Na₂Li₂HgAs₂ [No. 194], ISPIN = 1
functional: DFT (r2SCAN)
volume per atom: 24 Å³ per atom

LuCu₃S₃ [No. 148]
functional: DFT (r2SCAN)
computed min. direct gap: 1.70 eV
measured: LuCu3S3 (trigonal, P-3): band gap 1.5 eV (thermal gap from conductivity)

K₂CdGeO₄ [No. 82]
functional: hybrid DFT (HSE06)
computed energy band gap: 4.0 eV

Pt₅P₂ [No. 15], ISPIN = 1
functional: DFT-PBE
E_form: -0.3 eV atom⁻¹

ordered SnPSe₀.₅S₂.₅ [No. 7]
functional: hybrid DFT (HSE06)
computed min. direct gap: 2.76 eV

Ba2CdBi2 [Ibam]
functional: r²SCAN+rVV10
density ρ: 6.80 g/cc
atomisation energy per atom: 3.12 eV atom⁻¹

CaCuSF [P4/nmm]
functional: DFT (r2SCAN)
E_form: -2.3 eV atom⁻¹

perovskite caesium calcium fluoride
functional: AFQMC on cohesion (with the RPA's size correction)
AFQMC cohesive energy: 4.78 eV atom⁻¹
proportion of the cohesion energy arising from correlation effects: 26 %

LaRu₂B₆ [No. 71]
functional: DFT (r2SCAN)
E_form: -0.5 eV atom⁻¹

Cs₅Au₂Bi [No. 12], ISPIN = 1
functional: DFT-PBE
computed min. direct gap: 0.44 eV

NaSrBiO3 [P31]
functional: r²SCAN+rVV10
magnetization M: 0.0 μB per atom

NbBe₂C₂ [No. 164]
functional: DFT (r2SCAN)
volume per atom: 9 Å³ per atom

LaReC [No. 131]
functional: DFT-PBE
magnetization M: 0.0 μB per atom

CsLuSnS₄ [No. 148]
functional: r²SCAN+rVV10
volume per atom: 34 Å³ per atom

Gd(OH)₂Cl [No. 11]
functional: DFT-PBE
density ρ: 4.94 g/cc
atomisation energy per atom: 4.72 eV atom⁻¹

LaCu₂O₄ [No. 15], element: Cu
functional: PBEsol+U+V (U and V by linear response)
maximum atomic moment m_max within PBEsol+U+V: 0.68 μB

Li3Ni2RuO6 [C2]
functional: PBE0
computed min. direct gap: 3.25 eV
density ρ: 5.24 g/cc

Mn₂Fe₈C [No. 51]
functional: DFT (r2SCAN)
volume per atom: 12 Å³ per atom

Hf₂MoGe₂ [No. 127]
functional: DFT (r2SCAN)
magnetization M: 0.0 μB per atom

Ba2TiOF6 [Cc]
functional: hybrid DFT (HSE06)
magnetization M: 0.0 μB per atom

KMnHS [No. 9]
functional: hybrid DFT (HSE06)
computed energy band gap: 3.7 eV

TlAg5Te3 [P21/m]
functional: DFT-PBE
E_form: -0.1 eV atom⁻¹

Nb₇Cu₆ [No. 166]
functional: DFT (r2SCAN)
E_form: 0.0 eV atom⁻¹

Cs₂Rb₂Sn₉ [No. 44]
functional: DFT-PBE
magnetization M: 0.0 μB per atom

Rb₂LiGaF₆ [No. 225]
functional: DFT-PBEsol
density ρ: 4.43 g/cc

Hf₅Ni₄Rh₂As₆ [No. 8]
functional: DFT (r2SCAN)
E_form: -0.8 eV atom⁻¹

HfMn₂ [No. 166]
functional: DFT (r2SCAN)
magnetization M: 0.7 μB per atom

Cs₂SnTe₃ [No. 63]
functional: DFT-PBE
volume per atom: 54 Å³ per atom

rubidium silicofluoride [No. 225]
functional: hybrid DFT (HSE06)
computed energy band gap: 9.8 eV

NaSi₂As₂ [No. 12]
functional: DFT (r2SCAN)
volume per atom: 24 Å³ per atom

dipotassium hexachlororhenate [No. 128]
functional: r²SCAN+rVV10
volume per atom: 26 Å³ per atom
measured: K2ReCl6 (Fm-3m): volume 26.64 Å³/atom (diffraction)

TiNiBe [No. 62], ISPIN = 1
functional: DFT (r2SCAN)
volume per atom: 12 Å³ per atom